First-principles data

monoclinic Ag₂CdSiTeSe₃ in Cm, monoclinic / r²SCAN+rVV10 / calculated least direct gap: 0.73 eV
rhombohedral ThB₂C in R3̄m, rhombohedral / r²SCAN / net moment: 0.00 μB per atom
hexagonal ZnTe in P6₄22, hexagonal / r²SCAN+rVV10 / net moment: 0.00 μB per atom
tetragonal Sr₃Ta₅O₁₅ in P4/mbm, tetragonal / r²SCAN / density: 7.63 g/cm³ / energy above competing phases: 32 meV/atom / cohesive energy: 7.06 eV/atom / states at Fermi level: 0.11 per eV per atom
rhombohedral HgInAsSe in R3m, rhombohedral, (011̄8) facet / r²SCAN+rVV10 / surface energy: 0.51 J/m²
westerveldite (FeAs) / r²SCAN / volume: 14.0 Å³ per atom [experiment: volume 13.81 Å³/atom (diffraction)]
orthorhombic RbSc₂F₇ in Cmmm, orthorhombic / r²SCAN / bulk modulus: 84 GPa
double perovskite Na₂LiAlH₆ / r²SCAN / energy to give off H2: 0.62 eV per molecule / mass that the first step gives off as H2: 3.52 %
FeB-type HfSi / r²SCAN / density: 10.14 g/cm³ / energy above competing phases: -85 meV/atom / cohesive energy: 6.41 eV/atom / states at Fermi level: 0.19 per eV per atom [experiment: density 10.27 g/cm³ (FeB type)]
triclinic C₂₂H₄O₂F₈ in P1̄, triclinic, (011̄) facet / r²SCAN+rVV10 / surface energy: 0.14 J/m²
MgAgAs-type ScAuSn, start: r²SCAN / G0W0 from r²SCAN / least direct gap by G0W0 from r2SCAN: 1.73 eV / excess of the least direct gap over the band gap by G0W0 from r2SCAN: 1.43 eV
tetragonal Mn₅Co₃ in P4/mmm, tetragonal / r²SCAN / energy given off on taking up N2: 2.01 eV per molecule / mass that the first step takes up as N2: 7.2 %
Zn3BeS4 in R3m / HSE / energy of formation: -0.98 eV per atom
Ti3NbAl2 in P-3m1 / r²SCAN / shear modulus: 68.3 GPa / Young's modulus: 174 GPa
monoclinic LiLaO₂ in P2₁/c, monoclinic / r²SCAN / density: 5.64 g/cm³ / energy above competing phases: 10 meV/atom / cohesive energy: 5.83 eV/atom
monoclinic HfZr₄C₄ in C2/m, monoclinic / r²SCAN / energy of formation: -0.96 eV per atom